Calculated properties

Q: What does v2-sregTM give for 2H-tungsten diselenide (No. 194) (sheared by +3% between the [11-20] and [0001] axes)?
A: The calculated smallest direct gap is 1.530 eV.
In the lab, unstrained WSe2 (P63/mmc) shows a smallest direct gap of 1.62 eV (300 K, piezoreflectance).

Task: estimate the HISS result for ordered InAs0.4Sb0.6 (No. 44) (-1.5% (001) biaxial strain).
Answer: calculated band gap 0.47 eV
In experiments on unstrained InAs0.4Sb0.6 (alloy, F-43m), the optical gap is 0.1 eV (298 K, approximate composition of gap minimum; may be raised by Moss-Burstein shift, optical absorption).